Calculated properties

Crystal	Symmetry	System	experiment	Method	Remark	Result
tetragonal C1 Cd1 N2	I-42d, no. 122	+1.5% biaxial strain in the (100) plane, other dimensions held	-	HSE06 hybrid DFT	-	theoretical direct band gap 4.009 eV; total energy per atom referenced to zero strain 3.900 meV/atom; avg. in-plane stress (+ = tension) 2.378 GPa
Al3NPAs	Imm2	at 10 GPa	-	r2SCAN meta-GGA	-	maximum first-shell As–neighbour separation r_max 2.335 angstrom; (V − V_0)/V_0 -7.810 %
rhombohedral Ba2 Fe1 Li1	R3m, no. 160	-	-	HSE06 hybrid DFT	not the ground state	average volume per atom 44.1 Å^3/atom
Ca3W2N6	I4/mmm	-	-	SevenNet-l3i5 (machine-learned potential)	-	ΔH_f -0.95 eV per atom
CaLa2SnO6	R3	-	-	r2SCAN+D3(BJ)	doubtful: it includes the strain energy of another functional's geometry	ΔH_f -3.14 eV per atom
tetragonal Al2 Se5	I4/m, no. 87	+1% biaxial strain in the (001) plane	-	r2SCAN meta-GGA	-	strain along the (001) plane normal -0.296 %
hexagonal Co2 Ru3 Ta1	P-6m2, no. 187	-	-	r2SCAN+rVV10	-	ΔH_f 0.22 eV per atom
rhombohedral Cd2 Pb3 S2 Te3	R3m, no. 160	-	-	DFT (PBEsol)	-	ΔH_f -0.29 eV per atom
rhombohedral Ca1 In2 P2	R-3m, no. 166	-	-	r2SCAN meta-GGA	-	isotropic shear modulus μ (Hill approximation) 39.12 GPa; Young's modulus (Voigt–Reuss–Hill average) 96.48 GPa; C11 121.8 GPa; C12 29.19 GPa; C13 31.73 GPa
V3Fe	Pm-3n	-2.25% biaxial strain in the (001) plane	-	PET-OMat-S (machine-learned potential)	-	total energy per atom referenced to zero strain 18.50 meV/atom; avg. in-plane stress (+ = tension) -10.87 GPa
tetragonal O2 Ru1	P42/mnm, no. 136	+1.5% uniaxial strain along [100]	unstrained O2 Ru1 (P42/mnm): volume 10.45 Å³/atom (diffraction)	r2SCAN meta-GGA	-	average volume per atom 10.4 Å^3/atom
Ti2AuC	R-3m	-	-	DFT (PBEsol)	-	average volume per atom 13.5 Å^3/atom